Compound, Symmetry, System, Method, Theoretical band gap [eV], experimental value
KTaO3, P4mm, -, r2SCAN-L, 2.33, "KTaO3 (Pm-3m): band gap = 3.6 eV (powder, diffuse reflectance absorption spectroscopy)"
Y3RhGa3Si2, P-62m, "(10-10) surface, slab thickness = 5.9 Å", PBEsol+DMFT, 0.00, -